Simulation summary

| Compound | Space group | System | observed | Functional | Remark | Result |
|---|---|---|---|---|---|---|
| Li$_2$HfO$_3$ | #12 | - | - | mBJ | - | calculated band gap 5.91 eV |
| L10 NiCu | - | -1% [110] uniaxial strain | - | optB88-vdW | - | mean Fermi velocity 2.807 10⁵ m/s; energy relative to the unstrained cell 0.277 meV/atom; uniaxial stress, positive in tension -0.876 GPa |
| BVO$_4$ | #82 | -0.8% [110] uniaxial strain | - | r²SCAN | - | hole mass (harmonic mean over directions) 2.236 m_e |
| BiAsO$_4$ | #65 | - | BiAsO4 (monoclinic, P21/c): density = 7.14 g/cm³ (298 K) | PBE | - | density 7.247 g/cm³; lattice constant a 7.018 Å; lattice constant b 7.264 Å; lattice constant c 3.127 Å; mean distance from the As site to its 6 nearest neighbours 1.929 Å |
| Hg$_3$Sb$_2$ | #224 | lattice parameters set to Cd$_3$Sb$_2$ values | - | TPSS | doubtful | density of states within about 0.2 eV of the Fermi level 0.429 states/eV per atom |
| Fe$_2$RuPb | #225 | - | - | PBEsol | - | volume 14.5 Å³/atom |
| L21 MnCo$_2$Si | - | - | a = 5.64 Å (L2_1 Heusler, powder X-ray diffraction) | PBEsol | - | density 7.764 g/cm³; mean distance to the nearest neighbour 2.407 Å; lattice constant a 5.560 Å; mean distance from the Co site to its 8 nearest neighbours 2.407 Å |
| LuTaO$_4$ | #65 | - | - | SevenNet-0 (machine-learned potential) | - | lowest optical phonon at the zone centre (negative if imaginary) -29.88 cm⁻¹ |
| Cu2ScGaO4 | P-3m1 | - | - | RPBE | - | volume 12.7 Å³/atom |
| SnGe$_3$O$_8$ | #71 | - | - | PBE | - | energy of formation -1.58 eV/atom |
| K$_2$Mn$_2$Si$_2$O$_7$ | #162 | - | - | PBE+U | - | largest spin moment on one atom 4.630 μB |
| half-Heusler ScPdSb | - | - | - | PBEsol | doubtful: the gap is so narrow that the bands may be inverted | mean electron mass 0.81 m_e |
| GdPt$_9$Cd$_2$ | #127 | - | - | PBE+U | - | energy of formation -0.36 eV/atom |
| PtBiSb | #146 | biaxially strained by -1.5% in the (0001) plane | - | LAK | - | calculated band gap 0.00 eV |
| rhombohedral Sb2Te3 | R-3m | - | volume = 31.24 Å³/atom (diffraction) | rev-vdW-DF2 | - | volume 32.7 Å³/atom |
| Zr$_2$CN | #166 | ε$_{biax}$ = +1.5% in the (0001) plane, all other strains zero | - | PET-OMAD-S (machine-learned potential) | - | energy relative to the unstrained cell 9.151 meV/atom; mean in-plane stress, positive in tension 7.692 GPa |